First-principles data

Q: What does PBEsol give for an atomically thin sheet of vanadium(III) chloride (+3% equibiaxial in-plane strain)?
A: The computed band gap is 0.00 eV.

Experiment gives SiSe2 (phase not stated) a band gap of 2.4 eV.
Q: What does rev-vdW-DF2 give for SiSe2 [Pa-3]?
A: The computed band gap is 0.00 eV.

Experimentally, unstrained La3Tl (L1_2, AuCu3 type, Pm-3m) has a band gap of 0 eV (a metal, no gap).
Q: What does LDA give for cubic La3Tl [Pm-3m, no. 221] ((001) in-plane biaxial strain of -2.4%)?
A: The computed band gap is 0.00 eV.

Measurements on unstrained Cu2CdGeSe4 (tetragonal stannite, I-42m) find a band gap of 1.2 eV (single crystal, 300 K, optical absorption).
Q: What does PBE give for stannite Cu2CdGeSe4 [I-42m] (+0.75% biaxial strain in the (110) plane)?
A: The computed band gap is 0.00 eV.

Q: What does PBE+D3(BJ) give for rhombohedral SrCaF4 [R-3m, no. 166]?
A: The computed band gap is 6.82 eV.

Q: What does GFN1-xTB (tight binding) give for orthorhombic AlB3N4 [Imm2, no. 44] (remark: doubtful: it relaxed to a cell whose proportions differ from the given one's by over 8%)?
A: The computed band gap is 0.77 eV.

Task: estimate the PBE+D3(BJ) result for BiSeS [C2/m].
Answer: computed band gap 0.63 eV

Task: estimate the HSE06 result for cubic SnZn3Hf4O12 [Im-3, no. 204].
Answer: computed band gap 4.79 eV